Compound & Space group & System & Theory & Remark & Result & lab value \\
\hline
LaIr3 & No. 166 & NM calculation & DFT (PBE) & - & formation enthalpy -0.52 eV per atom & - \\
HoIr3B & Pm-3m & - & DFT (PBE) & 4f moments left out & magnetization M 0.00 Bohr magnetons per atom & - \\
Gd2Mg3Au5 & No. 166 & - & r²SCAN+rVV10 & - & bulk modulus B_0 88 GPa & - \\
LaRh3CdS2 & R-3m & - & DFT (PBE) & - & magnetization M 0.00 Bohr magnetons per atom & - \\
ScTaCo2Sb2 & No. 160 & - & DFT (PBE) & - & cell volume per atom 18.1 Å³/atom & - \\
BaGdSb & No. 139 & - & r2SCAN meta-GGA & - & magnetization M 2.75 Bohr magnetons per atom & - \\
ErMgF5 & No. 71 & - & r2SCAN meta-GGA & 4f levels left out & computed band gap 8.29 eV & - \\
PbMnF6 & R-3m & - & r²SCAN+U & - & maximum atomic magnetic moment μ_max 2.51 μB; μ_0M 0.00 T; energy of the lowest non-ferromagnetic order relative to the ferromagnetic state -1 meV per magnetic atom & - \\
Cs2MnF3 & No. 12 & - & r²SCAN+U & - & magnetization M 0.00 Bohr magnetons per atom & - \\
Na2GeVO5 & P4/nmm & bands: r2scan & constrained RPA (on r²SCAN's bands without spin) & - & Hubbard parameter U of the frontier d bands in the constrained random-phase approximation 4.8 eV; cRPA U/W ratio of the frontier d bands 15.84; energy cost of moving an electron between two ions divided by the hopping broadening of its orbitals 19.27 & - \\
RbAlTi2O6 & No. 12 & - & r²SCAN+rVV10 & - & rigidity modulus 35 GPa; modulus of elasticity 90 GPa & - \\
ThTi2O6 & No. 15 & - & DFT (PBE) & - & mass density 6.32 g/cm^3; formation energy with respect to competing phases 16 meV per atom; atomization energy per atom 7.27 eV per atom & density = 6.462 g/cm³ (α, synthetic, flux method, X-ray diffraction) \\
LiScBeP2 & P3m1 & - & r2SCAN meta-GGA & - & mass density 2.66 g/cm^3; atomization energy per atom 4.22 eV per atom & - \\
Sr3Mn5As4Se2 & Cm & - & r²SCAN+rVV10 & - & formation enthalpy -1.06 eV per atom & - \\
t-ZrO2 & - & - & r2SCAN meta-GGA & - & cell volume per atom 11.3 Å³/atom & volume = 11.16 Å³/atom (diffraction) \\
NdMnCoSiC & No. 12 & - & r2SCAN meta-GGA & 4f moments left out & maximum atomic magnetic moment μ_max 2.58 μB; μ_0M 0.00 T; spin polarization ratio at the Fermi energy (absolute value) 0.0 %; energy of the lowest non-ferromagnetic order relative to the ferromagnetic state -52 meV per magnetic atom & - \\